zirconium tantalum nitride (Zr₂TaN₃) in Immm, orthorhombic by SOGGA => cell volume per atom 11.2 Å³/atom
RbO₄Cl in I4̄2m, tetragonal by HSE06 => cell volume per atom 19.9 Å³/atom [experimental value: RbO4Cl (Pnma): volume = 16.82 Å³/atom (diffraction)]
Rh₃Ir intermetallic in Pm3̄m, cubic, -1.5% uniaxial strain along [001] by HSE06 => cell volume per atom 13.5 Å³/atom
anti-NiAs-type MoH by HSE06 => cell volume per atom 8.6 Å³/atom
spinel Ge₃N₄, -1% uniaxial strain along [001] by PBEsol => cell volume per atom 9.9 Å³/atom
hafnium tantalum platinum sulfide (HfTa₂Pt₂S₁₀) in C2/m, monoclinic, +0.75% biaxial strain in the (100) plane by r²SCAN+D3(BJ) => cell volume per atom 20.3 Å³/atom
La₃LuN₂Se₂F₂ in Cm, monoclinic by PBEsol => cell volume per atom 20.7 Å³/atom
SO2 in Aea2 by rev-vdW-DF2 => cell volume per atom 17.9 Å³/atom [experimental value: volume = 18.45 Å³/atom (143 K, diffraction)]
PtCdAg₂ intermetallic in P4mm, tetragonal by PBEsol => cell volume per atom 16.7 Å³/atom
Ta₂WTi intermetallic in F4̄3m, cubic by PBEsol => cell volume per atom 16.7 Å³/atom
Ca₃S₂Se in P3̄m1, trigonal by PBEsol => cell volume per atom 23.3 Å³/atom
strontium tin telluride (SrSn₅Te₆) in C2/m, monoclinic by HSE06 => cell volume per atom 33.2 Å³/atom
MgCd2ZnSO3 in Pm by HSE06 => cell volume per atom 15.8 Å³/atom
cadmium tin selenide (Cd₅Sn₃Se₈) in R3̄m, rhombohedral, +3% biaxial strain in the (0001) plane by HSE06 => cell volume per atom 25.3 Å³/atom
VMnAl₂ intermetallic in F4̄3m, cubic, -1% uniaxial strain along [110] by optB86b-vdW => cell volume per atom 12.7 Å³/atom
AlBN₂ in Pmc2₁, orthorhombic by vdW-DF3-opt1 => cell volume per atom 8.1 Å³/atom